First-principles data

| compound | symmetry | system | experiment | functional | remark | result |
|---|---|---|---|---|---|---|
| L12 Pt3Mn | Pm-3m | (111) surface, 9.1 Å film | - | GGA-PBE | doubtful | net magnetization 1.1 μ_B/atom |
| Ru2Si | Pnma | - | - | GGA-PBEsol | - | lattice constant a 5.232 angstrom; b 3.992 angstrom; unit cell dimension c 7.380 angstrom |
| orthorhombic VTiO4 | No. 63 | - | - | LDA | doubtful | volume per atom 11 A^3/atom |
| rhombohedral SnPb4Se3Te2 | No. 160 | (11-20) surface, 4.5 Å slab | - | GGA-PBE | - | average nearest-neighbor distance 2.895 angstrom; slab thickness d between the centres of the outermost atoms 2.568 angstrom; shortest nearest-neighbor distance 2.765 angstrom |
| hexagonal BaSi2 | No. 191 | - | - | LDA | - | DOS within ~0.2 eV of E_F 0.561 states/eV per atom |
| monoclinic MnNbGe4 | No. 12 | (100) surface, 8.4 Å slab | - | GGA-PBE | - | surface energy 0.9 J m⁻² |
| stishovite (SiO2) | No. 136 | (110) surface, 15.0 Å slab | - | GGA-PBE | - | average nearest-neighbor distance 1.759 angstrom; slab thickness d between the centres of the outermost atoms 14.43 angstrom; shortest nearest-neighbor distance 1.689 angstrom |
| tetragonal VTi3ZrN5 | No. 107 | (110) surface, 6.5 Å slab | - | r²SCAN | - | net magnetization 0.1 μ_B/atom |
| MgSiN2 | P3m1 | C substituting for N (3-fold site), 1 in 18 | - | MACE-MPA-0 (machine-learned potential) | - | substitutional energy 1.7 eV |
| rhombohedral AgCo | No. 166 | (11-20) surface, 6.8 Å slab | - | WC | - | computed band-gap energy 0.0 eV |
| orthorhombic Ta3N5 | - | - | formation enthalpy = -849.8 kJ/mol (powder, high-temperature oxide melt drop solution calorimetry) | r²SCAN | doubtful: it includes the strain energy of another functional's geometry | enthalpy of formation -1.3 eV/atom |
| orthorhombic Ni2PdPt3Fe2 | No. 65 | Au_Pt center (next to 4 Fe, 4 Ni and 4 Pt), dopant: Au, 16.7% | - | GGA-PBE | - | DOS within ~0.4 eV of E_F 0.954 states/eV per atom; spin polarization near E_F -55.08 %; net spin magnetization integrated over the cell 18.49 μB; maximum site-projected spin moment 3.207 μB |
| Sc3InN4 | I4/mmm | (100) surface, 11.3 Å film | - | r²SCAN | - | ionization potential 4.1 eV |
| SrPtAs | P63/mmc | Pb substituting for As, 1 in 8 | - | GGA-PBE | - | lattice constant a 4.354 angstrom; unit cell dimension c 9.060 angstrom; mean distance between the dopant and its 3 nearest neighbours 2.711 angstrom; atomic volume change ΔΩ/Ω_0 2.430 % |
| trigonal Zr2HfN3 | No. 164 | (10-10) surface, 11.1 Å slab | - | rev-vdW-DF2 | - | DOS within ~0.2 eV of E_F 0.393 states/eV per atom |
| Au | - | slab model of the (111) surface, roughly 7 Å in thickness, outermost Au sites occupied by Ni | - | GGA-PBEsol | - | net magnetization 0.4 μ_B/atom |